BPO4 (P3121), at 15 GPa; PET-OMat-S (machine-learned potential); volume per atom: 8.7 A^3/atom; vs experimental value: BPO4 (P3121) at ambient pressure: volume 9.48 Å³/atom (diffraction)
SrAsFeCrO6 (R3); PET-OMat-S (machine-learned potential); volume per atom: 12.5 A^3/atom
InNiAu2Sn2 (Immm); r2SCAN meta-GGA; volume per atom: 19.7 A^3/atom
WMoS4 (P-6m2); DFT-LDA; volume per atom: 17.1 A^3/atom
CdZnSSe (Cm), +1.5% biaxial strain in the (010) plane; PET-MAD-S 1.6+D3(BJ) (machine-learned potential); volume per atom: 23.9 A^3/atom
InGa3Al2N6 (P3m1); PET-OMAD-S+D3(BJ) (machine-learned potential); volume per atom: 11.5 A^3/atom
Ta4WC5 (I4/m), +1.5% uniaxial strain along [001]; DFT (PBE); volume per atom: 11.1 A^3/atom
Ca2TiVO6 (P4/mmm); DFT (PBEsol); volume per atom: 11.0 A^3/atom
tetragonal Pt2Si, at 10 GPa; SevenNet-l3i5 (machine-learned potential) (remark: doubtful); volume per atom: 15.1 A^3/atom; vs experimental value: Pt2Si (I4/mmm) at ambient pressure: volume 15.49 Å³/atom (diffraction)
NiAs-type PdSb, started as P63/mmc; PET-OMat-S (machine-learned potential); volume per atom: 21.1 A^3/atom; vs experimental value: volume 20.10 Å³/atom (diffraction)
GaSnC2 (R-3m), at 7.5 GPa; LDA+SOC; volume per atom: 11.1 A^3/atom
ScYAl2O6 (P-3m1), -0.8% biaxial strain in the (11-20) plane; SevenNet-l3i5 (machine-learned potential); volume per atom: 11.2 A^3/atom
B6N5P (R3), -2.4% biaxial strain in the (0001) plane; DFT (PBEsol); volume per atom: 6.5 A^3/atom
Cu12Sn3Sb (Pmm2); DFT (PBE); volume per atom: 14.8 A^3/atom
VPbS2 (P6_3/mmc), -1% biaxial strain in the (11-20) plane; DFT (PBEsol); volume per atom: 19.2 A^3/atom
GeSc2Te4 (I-4m2); DFT (PBE); volume per atom: 29.6 A^3/atom